Calculated properties

1. La2GeS5 in P21/c, No. 14: r2SCAN+rVV10 shear modulus G 24.1 GPa, Young's modulus 63.8 GPa, Poisson coefficient 0.32, mass density 4.14 g/cm³, B 60.2 GPa, universal anisotropy factor A_U 0.42 [observed: density 4.45 g/cm³ (monoclinic)]
2. BaLa2Ta2N6 in I4/mmm, No. 139: r2SCAN meta-GGA shear modulus G 72.8 GPa, Young's modulus 185 GPa, Poisson coefficient 0.27, mass density 8.05 g/cm³, B 134 GPa, universal anisotropy factor A_U 0.52
3. Sn6Se5S in C2/m, No. 12: r2SCAN+rVV10 shear modulus G 32.3 GPa, Young's modulus 81.3 GPa, Poisson coefficient 0.26, mass density 5.98 g/cm³, B 55.9 GPa, universal anisotropy factor A_U 2.2
4. BaMgIn2 in R-3m, No. 166: r2SCAN meta-GGA shear modulus G 21.0 GPa, Young's modulus 51.9 GPa, Poisson coefficient 0.23, mass density 4.94 g/cm³, B 32.0 GPa, universal anisotropy factor A_U 0.75
5. Hg2Zn2OF6 in Fd-3m, No. 227: r2SCAN meta-GGA shear modulus G 29.6 GPa, Young's modulus 81.8 GPa, Poisson coefficient 0.38, mass density 7.76 g/cm³, B 114 GPa, universal anisotropy factor A_U 0.07
6. Sc2RhPd in P4/mmm, No. 123: r2SCAN meta-GGA shear modulus G 43.5 GPa, Young's modulus 118 GPa, Poisson coefficient 0.35, mass density 7.22 g/cm³, B 134 GPa, universal anisotropy factor A_U 0.16
7. Ti2TaIr in P42/mmc, No. 131: r2SCAN meta-GGA shear modulus G 81.6 GPa, Young's modulus 216 GPa, Poisson coefficient 0.32, mass density 12.1 g/cm³, B 204 GPa, universal anisotropy factor A_U 0.52
8. Ba2MgGa in Cmcm: r2SCAN meta-GGA shear modulus G 13.7 GPa, Young's modulus 34.4 GPa, Poisson coefficient 0.25, mass density 4.35 g/cm³, B 23.4 GPa, universal anisotropy factor A_U 0.80
9. Rb2KMn2F7 in I4/mmm: r2SCAN+U shear modulus G 22.9 GPa, Young's modulus 59.8 GPa, Poisson coefficient 0.31, mass density 3.81 g/cm³, B 51.6 GPa, universal anisotropy factor A_U 0.57
10. ScRh3B2 in P6/mmm, No. 191: r2SCAN meta-GGA shear modulus G 112 GPa, Young's modulus 289 GPa, Poisson coefficient 0.29, mass density 8.28 g/cm³, B 233 GPa, universal anisotropy factor A_U 0.06
11. Ta4BP in P4/mcc, No. 124: r2SCAN meta-GGA shear modulus G 142 GPa, Young's modulus 357 GPa, Poisson coefficient 0.26, mass density 14.6 g/cm³, B 247 GPa, universal anisotropy factor A_U 0.13
12. Co4NiIn5 in P4/mmm, No. 123: r2SCAN meta-GGA shear modulus G 61.9 GPa, Young's modulus 157 GPa, Poisson coefficient 0.27, mass density 9.51 g/cm³, B 114 GPa, universal anisotropy factor A_U 0.50
13. ZrTi5Zn6 in Immm, No. 71: r2SCAN meta-GGA shear modulus G 51.8 GPa, Young's modulus 134 GPa, Poisson coefficient 0.30, mass density 6.33 g/cm³, B 111 GPa, universal anisotropy factor A_U 3.7
14. ordered CaSe0.75S0.25 in P2/c, No. 13: r2SCAN+rVV10 shear modulus G 38.8 GPa, Young's modulus 94.6 GPa, Poisson coefficient 0.22, mass density 3.56 g/cm³, B 56.0 GPa, universal anisotropy factor A_U 0.36
15. orthorhombic ZnSiN2 in Pna21: r2SCAN meta-GGA shear modulus G 127 GPa, Young's modulus 318 GPa, Poisson coefficient 0.25, mass density 4.91 g/cm³, B 214 GPa, universal anisotropy factor A_U 0.15
16. wadeite-type K2TiSi3O9: r2SCAN meta-GGA shear modulus G 48.2 GPa, Young's modulus 120 GPa, Poisson coefficient 0.25, mass density 2.97 g/cm³, B 77.6 GPa, universal anisotropy factor A_U 0.45
17. V4Mo2Cr3 in P-3m1, No. 164: r2SCAN meta-GGA shear modulus G 81.1 GPa, Young's modulus 204 GPa, Poisson coefficient 0.26, mass density 7.56 g/cm³, B 140 GPa, universal anisotropy factor A_U 0.69
18. hauerite (MnS2) in Pa-3: r2SCAN meta-GGA shear modulus G 39.2 GPa, Young's modulus 98.1 GPa, Poisson coefficient 0.25, mass density 3.56 g/cm³, B 65.9 GPa, universal anisotropy factor A_U 0.02 [observed: density 3.481 g/cm³ (hauerite, 301 K, X-ray cell volume), bulk modulus 65.9 GPa (pyrite, powder, 300 K, synchrotron XRD in diamond anvil cell)]
19. Hf2Au in I4/mmm: r2SCAN meta-GGA shear modulus G 65.4 GPa, Young's modulus 170 GPa, Poisson coefficient 0.30, mass density 15.1 g/cm³, B 144 GPa, universal anisotropy factor A_U 0.65
20. YbBe13 in Fm-3c, No. 226: r2SCAN meta-GGA shear modulus G 129 GPa, Young's modulus 276 GPa, Poisson coefficient 0.07, mass density 3.68 g/cm³, B 107 GPa, universal anisotropy factor A_U 0.08 [observed: density 3.651 g/cm³ (X-ray density)]
21. RuO2F in Pnna, No. 52: r2SCAN meta-GGA shear modulus G 26.5 GPa, Young's modulus 68.1 GPa, Poisson coefficient 0.29, mass density 4.74 g/cm³, B 39.5 GPa, universal anisotropy factor A_U 2.6
22. anatase TiO2 in I41/amd: r2SCAN meta-GGA shear modulus G 61.8 GPa, Young's modulus 168 GPa, Poisson coefficient 0.36, mass density 3.88 g/cm³, B 190 GPa, universal anisotropy factor A_U 0.57 [observed: density 3.84 g/cm³ (anatase, theoretical density), bulk modulus 179 GPa (anatase); TiO2 (phase not stated): Young's modulus 290 GPa (ceramic); TiO2 (rutile, P42/mnm): Poisson's ratio 0.278 (single crystal, 298 K, Hill average from single-crystal constants, ultrasonic pulse); TiO2 (tetragonal): shear modulus 113 GPa (293 K, polycrystal average from single-crystal data)]
23. Na8SnSb4 in Fd-3m, No. 227: r2SCAN+rVV10 shear modulus G 10.3 GPa, Young's modulus 26.7 GPa, Poisson coefficient 0.29, mass density 3.29 g/cm³, B 21.6 GPa, universal anisotropy factor A_U 0.65
24. santite (KB5O6(OH)4·2H2O): r2SCAN+rVV10 shear modulus G 9.7 GPa, Young's modulus 26.1 GPa, Poisson coefficient 0.35, mass density 1.82 g/cm³, B 27.7 GPa, universal anisotropy factor A_U 3.8 [observed: density 1.74 g/cm³ (santite)]
25. NbPd2Zn in P4/mmm, No. 123: r2SCAN meta-GGA shear modulus G 74.3 GPa, Young's modulus 196 GPa, Poisson coefficient 0.32, mass density 10.3 g/cm³, B 183 GPa, universal anisotropy factor A_U 0.92
26. Sr9As4S15 in R3m, No. 160: r2SCAN+rVV10 shear modulus G 22.9 GPa, Young's modulus 58.2 GPa, Poisson coefficient 0.27, mass density 3.63 g/cm³, B 42.1 GPa, universal anisotropy factor A_U 0.25
27. Sr2MnTe3 in Pnma: r2SCAN+rVV10 shear modulus G 19.4 GPa, Young's modulus 49.3 GPa, Poisson coefficient 0.27, mass density 5.15 g/cm³, B 36.1 GPa, universal anisotropy factor A_U 0.26
28. Y2CrO6 in I-42m, No. 121: r2SCAN meta-GGA shear modulus G 26.0 GPa, Young's modulus 73.1 GPa, Poisson coefficient 0.41, mass density 4.45 g/cm³, B 133 GPa, universal anisotropy factor A_U 5.8
29. Y2Pt2Zn15 in R-3m, No. 166: r2SCAN meta-GGA shear modulus G 46.2 GPa, Young's modulus 121 GPa, Poisson coefficient 0.31, mass density 8.70 g/cm³, B 105 GPa, universal anisotropy factor A_U 0.39
30. Hf6RhIn2 in P-62m, No. 189: r2SCAN meta-GGA shear modulus G 55.7 GPa, Young's modulus 145 GPa, Poisson coefficient 0.30, mass density 12.2 g/cm³, B 121 GPa, universal anisotropy factor A_U 0.39
31. Mg2RhP in Amm2, No. 38: r2SCAN meta-GGA shear modulus G 27.1 GPa, Young's modulus 73.4 GPa, Poisson coefficient 0.35, mass density 4.45 g/cm³, B 81.7 GPa, universal anisotropy factor A_U 2.1
32. MgNiP2O7 in C2, No. 5: r2SCAN+U shear modulus G 68.2 GPa, Young's modulus 176 GPa, Poisson coefficient 0.29, mass density 3.66 g/cm³, B 138 GPa, universal anisotropy factor A_U 0.83